At the PET-MAD-S 1.6 (machine-learned potential) level, RaN2 (C2/c) shows a V/N of 20 A^3/atom.

According to OFR2, A15 V3Au (-1.2% (001) biaxial strain) has a V/N of 14 A^3/atom. When unstrained V3Au (Pm-3m) is measured, the volume is 15.57 Å³/atom (diffraction).

According to r²SCAN, WZ aluminum arsenide (at a pressure of 3 GPa) has a softest optical mode frequency at q = 0 (negative if unstable) of 72.68 cm-1, a lattice thermal conductivity (κxx + κyy + κzz)/3 at 300 K of 89.45 W/m-K, an in-plane (⊥ c) lattice thermal conductivity at 300 K of 90.00 W/m-K, a c-axis κ_lat at 300 K of 88.34 W/m-K and an average lattice thermal conductivity of the isotopically pure crystal at 300 K of 89.45 W/m-K. In experiments on AlAs (F-43m) at ambient pressure, the thermal conductivity is 0.8 W/(cm K) (300 K). In experiments on AlAs (zincblende, F-43m) at ambient pressure, the thermal conductivity is 0.91 W/(cm K) (300 K) and the thermal conductivity is 0.8 W/(cm K).

According to r²SCAN, Ta3P5 (Cmcm) (+3% (010) biaxial strain) has a unit-cell edge length a of 5.073 angstrom, a cell parameter along the b axis of 11.21 angstrom, a unit-cell parameter c of 11.10 angstrom, a density of 7.341 g/cm^3, a mean nearest-neighbor separation of 2.446 angstrom and a shortest center-to-vertex distance in the Ta coordination polyhedron of 2.468 angstrom.